Calculated properties

hexagonal perovskite rubidium cobalt trichloride [No. 194] | DFT-PBEsol | density of states within about 0.2 eV of the Fermi energy: 0.861 states/eV per atom | degree of spin polarisation around EF: -94.96 % | largest atomic spin magnetic moment: 2.456 Bohr magnetons; vs experimental value: ordered moment 3.19 μB (for Co, give or take 0.14, the moment's component along c, at 1.5 K, by neutron diffraction, on a powder)
Ca2Ag5Zn2 [P4/mmm], neutral Ag vacancy (next to 2 Zn), 36-atom cell | WC | density of states within about 0.4 eV of the Fermi energy: 0.395 states/eV per atom
InCoTiS3 [No. 11], neutral In-on-Co antisite defect (In(Co)), 36 atoms per supercell | DFT-r2SCAN | net μ_spin per cell: 7.99 Bohr magnetons | largest atomic spin magnetic moment: 1.799 Bohr magnetons
MgAg2SnTe4 [No. 82] | DFT-r2SCAN | unit cell dimension a: 6.530 Å | unit-cell parameter c: 12.65 Å